K2MnAs2O7 [P-421m] by PBE+U => lattice parameter a 8.563 Å, lattice parameter c 5.827 Å
tetragonal BAl₂Sb₃ [I4̄m2, tetragonal] by DFT-PBEsol => lowest zone-center optical phonon frequency (negative if imaginary) 52.68 1/cm
Ca3ZnO4 [Pm-3m] by MACE-MPA-0+D3(BJ) (machine-learned potential) => cell volume per atom 12.8 Å3/atom
trigonal Te [P3121], at 4 GPa by r2SCAN+rVV10+SOC (remark: without LO-TO splitting) => highest-frequency Γ mode without LO–TO splitting 134 1/cm; vs lab value: Te (trigonal, P3121) at ambient pressure: highest zone-centre phonon 140 cm⁻¹ (300 K, Raman scattering)